Calculated properties

Crystal & Symmetry & System & Functional & Remark & Computed band gap [eV] & measured \\
\hline
monoclinic ordered Sn0.25Si0.25Ge0.5 & C2/m & (001) surface, 21.3 Å film with H-terminated surfaces & DFT (LDA) & doubtful: the gap is so narrow that the bands may be crossed or inverted & 0.14 & - \\
orthorhombic ordered AlP0.5As0.5 & Pmn21 & (100) surface, 9.9 Å thin film & WC & - & 0.81 & - \\
SiO2 & C2221 & - & DFT-r2SCAN & - & 6.32 & SiO2 (quartz, P3121): band gap = 9.0 eV (approximate) \\
rhombohedral AgAu4 & R-3m & (10-11) surface, 10.1 Å thin film & PBE+D4 & - & 0.00 & - \\
α-germanium selenide & - & 2D slab, 4 monolayers & r²SCAN+rVV10 & - & 1.20 & GeSe (Pnma): band gap = 1.26 eV (nanostructure, 4 layers, diffuse reflectance) \\
rhombohedral Y2O3 (yttrium oxide) & R-3c & (0001) surface, 10.1 Å thin film & HSE06@PBE & - & 3.79 & bulk Y2O3 (cubic bixbyite, Ia-3): optical gap = 5.71 eV (powder, diffuse reflectance) \\
orthorhombic Ti2Hf3Ta3Si8 & Pmm2 & - & DFT-PBEsol & - & 0.00 & - \\
tetragonal ordered SrHf0.5Zr0.5O3 & I4/m & - & DFT-HSE06 & - & 5.39 & - \\
orthorhombic WVC & Pmn21 & (100) surface, 7.4 Å thin film & DFT-PBE & - & 0.00 & - \\
WZ indium phosphide & - & - & PBE+D3 & - & 0.60 & InP (P63mc): band gap = 1.42 eV (nanostructure, 300 K, photoluminescence) \\
triclinic Sn3Se4S2 & P-1 & 2D slab, 2 monolayers & HSE06@PBE & - & 1.69 & - \\
rhombohedral Ge2SnN4 & R3m & - & DFT-HSE06 & - & 1.88 & - \\
rock-salt ScN & Fm-3m & (001) surface, 8.9 Å film & DFT-r2SCAN & - & 0.45 & bulk ScN (Fm-3m): band gap = 0.9 eV \\
rhombohedral YScO3 (yttrium scandate) & R3c & - & DFT-PBEsol & - & 4.50 & YScO3 (phase not stated): band gap = 5.8 eV (film, co-sputtered on Ge) \\
Sc5In3N8 & Cmm2 & - & B3LYP & - & 2.99 & - \\
chalcopyrite cadmium germanium arsenide & I-42d & (110) surface, 8.4 Å thin film & HSEsol & - & 1.19 & bulk CdGeAs2 (I-42d): band gap = 0.53 eV \\